First-principles data

Calculations on HgS2Zn (space group P3m1) (-0.5% biaxial strain in the (10-10) plane) with PBEsol yield an energy relative to the unstrained cell of 0.430 meV/atom and a mean in-plane stress, positive in tension of -0.519 GPa. Calculations on CoGe2Ni3Si2 (space group Pm) (+4.5% shear strain between [001] and [010]) with r2SCAN+SOC yield a density of states within about 0.2 eV of the Fermi level of 0.270 states/eV per atom. With PBE, we obtain for GeSc2Te4 (space group I-4m2) a density of 5.465 g/cm³, a mean distance to the nearest neighbour of 2.911 Å, a lattice constant a of 5.905 Å, a lattice constant c of 11.73 Å and a mean distance from the Sc site to its 6 nearest neighbours of 2.936 Å. Calculations on β′-AgMg with r2SCAN yield a density of states within about 0.2 eV of the Fermi level of 0.269 states/eV per atom and a mean Fermi velocity of 13.27 10⁵ m/s. With PBE+D3(BJ), we obtain for BiBrO (space group P4/nmm) (on the lattice of BiOCl) (remark: doubtful) a hole mass (harmonic mean over directions) of 1.024 m_e. Experimentally, Co3S2Sn2 (rhombohedral shandite, R-3m) has an ordered moment of 0.3 μB (for Co, earlier transport measurements as cited). With PBE, we obtain for Co3S2Sn2 (space group R-3m) (spins alternating (0001) planes) a density of states within about 0.4 eV of the Fermi level of 0.592 states/eV per atom, a largest spin moment on one atom of 0.275 μB and an energy relative to the ferromagnetic start of 11.12 meV per Co atom. Calculations on Ag2Cu3NiSn2 (space group Pm) (-1.2% biaxial strain in the (001) plane) with AM05 yield a calculated band gap of 0.0 eV. With PET-OMAD-S (machine-learned potential), we obtain for SrGa2 (space group P6/mmm) a formation energy of -0.5 eV/atom. With r2SCAN, we obtain for HgSeTe2Zn2 (space group P3m1) (at 6 GPa) a volume of 26 Å³/atom. With PBE, we obtain for PbS2Zn (space group P4/mmm) a formation energy of -0.3 eV/atom. Calculations on Ba4O6Pd (space group R-3c) with PBE (remark: without LO-TO splitting) yield a highest zone-center phonon frequency of 452 cm-1. With HSE06@PBE, we obtain for F4PbSr (space group P4/nmm) a calculated band gap of 5.3 eV. With PBE, we obtain for Hf2O12Si3Zr (space group P1) a calculated band gap of 4.8 eV. Calculations on wurtzite GeSi with r2SCAN+rVV10 yield an energy relative to the Imm2 structure of 18.55 meV/atom. With PBE+D3(BJ), we obtain for Hf3Se10V2 (space group P-3m1) (+1.5% biaxial strain in the (0001) plane) (remark: doubtful) a density of states within about 0.4 eV of the Fermi level of 0.416 states/eV per atom, a largest spin moment on one atom of 1.310 μB and an energy relative to the unstrained cell of 3.778 meV/atom. Calculations on InGaN2 (space group P3m1) (+1.5% biaxial strain in the (10-10) plane) with GFN1-xTB (tight binding) yield a volume of 15 Å³/atom. Experiment gives BaO3Sn (cubic, Pm-3m) a density of 7.24 g/cm³ (298 K). With PBEsol, we obtain for BaO3Sn (space group R-3c) a density of 7.201 g/cm³, a mean distance to the nearest neighbour of 2.230 Å, a lattice constant a of 5.831 Å, a lattice constant c of 14.28 Å and a shortest distance from Sn to another atom of 2.062 Å. When BaZrO3 (Pm-3m) is measured, the band gap is 5.0 eV (perovskite, powder, optical spectroscopy). Calculations on cubic BaZrO3 (space group Pm-3m) with GW (G0W0@PBE) yield a calculated band gap of 4.7 eV. With PBE+D3(BJ), we obtain for WSnS4 (space group P-3m1) a density of 6.111 g/cm³, a mean distance to the nearest neighbour of 2.499 Å, a lattice constant a of 3.359 Å, a lattice constant c of 23.97 Å and a mean distance from the Sn site to its 6 nearest neighbours of 2.542 Å. Calculations on Al2CuNi (space group R3m) with EAM (force field) (remark: doubtful: it relaxed to a cell whose proportions differ from the given one's by over 8%) yield a volume of 14 Å³/atom. In experiments on MnTe (P63/mmc), the ordered moment is 5 μB (NiAs type, for Mn). Calculations on MnTe (space group P6_3/mmc) with WC yield a mean Fermi velocity of 3.309 10⁵ m/s and a largest spin moment on one atom of 3.789 μB. Calculations on WReS3Se (space group P3m1) with PBE+D3(BJ) yield a volume of 18 Å³/atom. Calculations on S4Se4Sn3Zr (space group P3m1) (+1.2% biaxial strain in the (0001) plane) with PET-MAD-S 1.6+D3(BJ) (machine-learned potential) yield an energy relative to the unstrained cell of 3.109 meV/atom and a mean in-plane stress, positive in tension of 1.681 GPa. With PBE, we obtain for CoHfO3 (space group R3c) a net magnetic moment of 0.0 μB/atom. Calculations on AlGa3Sb4 (space group Cm) (-1.2% biaxial strain in the (001) plane) with PBEsol yield a volume of 28 Å³/atom. With PBEsol, we obtain for CaIn2Se4 (space group Aem2) a mean electron effective mass of 0.19 m_e. With HSEsol, we obtain for AsBrCdHg (space group R3m) a calculated band gap of 0.0 eV. In experiments on Ga2PAs (alloy, F-43m), the band gap is 2.0 eV (300 K). Calculations on CuAu-ordered Ga2PAs (space group P-4m2) with GW (G0W0@PBE) yield a calculated band gap of 1.5 eV. With PBEsol, we obtain for half-Heusler FeSbTa an elastic constant C44 of 83.45 GPa, a Poisson's ratio (Hill average) of 0.284, a longitudinal speed of sound in a polycrystal of 5.256 km/s, a transverse speed of sound in a polycrystal of 2.888 km/s and an elastic Debye temperature of 372.6 K. Calculations on AsGaInP (space group R3m) with PBE+D3(BJ) yield a shear modulus (Hill average) of 35.76 GPa, a Young's modulus (Hill average) of 90.78 GPa, an elastic constant C11 of 118.7 GPa, an elastic constant C12 of 41.36 GPa and an elastic constant C13 of 34.21 GPa. In experiments on O4TiZr (alloy, Pbcn), the band gap is 3.65 eV (diffuse reflectance at room temperature). With r2SCAN, we obtain for O4TiZr (space group Cmmm) a calculated smallest direct gap of 2.648 eV. Calculations on Ag2Au5 (space group R-3m) (-1.5% biaxial strain in the (0001) plane) with EAM (force field) yield an energy relative to the unstrained cell of 5.341 meV/atom and a mean in-plane stress, positive in tension of -3.508 GPa.